DFT results

compound & space group & system & method & atomic volume [Å^3/atom] & lab value \\
\hline
MnNi6Cd & P-6m2 & - & r²SCAN & 12.0 & - \\
Al₃Ga₃In₂As₈ & P3m1 & ordered, space group P3m1, 20% unlike pairs & GGA-PBEsol & 24.1 & - \\
Ni₇PtCuFe₃ & Pmmm & - & BEEF-vdW & 11.9 & - \\
Pd₂Mg₂TeSeO₁₂ & C2 & - & GGA-PBEsol & 10.9 & - \\
Ni₈MoV & P4/m & uniaxial strain ε = +0.8% along [100] & GGA-PBEsol & 11.0 & - \\
SrIn₂O₄ (strontium indium oxide) & Ama2 & biaxial ε_∥ = +1.5%, (001) plane & r²SCAN & 18.0 & unstrained SrIn2O4 (Pnma): volume = 13.10 Å³/atom (diffraction) \\
CdAl₂O₄ (cadmium aluminum oxide) & Imma & biaxial ε_∥ = +3%, (001) plane & r²SCAN+SOC & 10.9 & - \\
Ni3PdAu4Bi8 & P-3m1 & - & r²SCAN & 23.0 & - \\
ZnLiNaSe₂ & P3m1 & - & r²SCAN & 20.8 & - \\
Pt₂Nb₃ & I4/mmm & - & SOGGA & 16.5 & - \\
Pb3CdS4 & Imma & - & GGA-PBEsol & 24.4 & - \\
CaNiN (calcium nickel nitride) & P4/mmm & uniaxial strain ε = -0.8% along [001] & MACE-MPA-0 (machine-learned potential) & 14.8 & unstrained CaNiN (P42/mmc): volume = 14.98 Å³/atom (diffraction) \\
CaGeAs₂O₈ & C2/m & - & AM05 & 12.6 & - \\
Hg₄BeSe₅ & I4̄ & biaxial ε_∥ = +0.8%, (100) plane & r²SCAN & 26.7 & - \\
GaSCl & R3m & - & r²SCAN+D3(BJ) & 23.2 & - \\
SnSrCu₂Se₄ & I4̄2m & - & r²SCAN & 25.2 & - \\
carbon dioxide phase I & - & under an applied pressure of 2 GPa & r²SCAN+D4 & 12.0 & CO2 (Pa-3) at ambient pressure: volume = 14.82 Å³/atom (150 K, diffraction) \\
FeCeC₂ & Cc & - & PET-OMat-S (machine-learned potential) & 12.7 & - \\
RbCs₂AsF₆ & Fm3̄m & - & r²SCAN & 20.9 & - \\
MoV₂Ti & Fm3̄m & - & MACE-MPA-0 (machine-learned potential) & 14.7 & - \\
orthorhombic iron tetraboride & - & - & GGA-PBEsol & 7.0 & volume = 7.28 Å³/atom (diffraction) \\
Ni₆VTa & Pmm2 & biaxial ε_∥ = +1.2%, (010) plane & GGA-PBEsol & 11.5 & - \\
Pd₄CuSe & C2/m & - & MACE-MPA-0 (machine-learned potential) & 15.3 & - \\
Sc2TiCu & P4/mmm & -1% uniaxial strain along [001] & GGA-PBEsol & 18.1 & - \\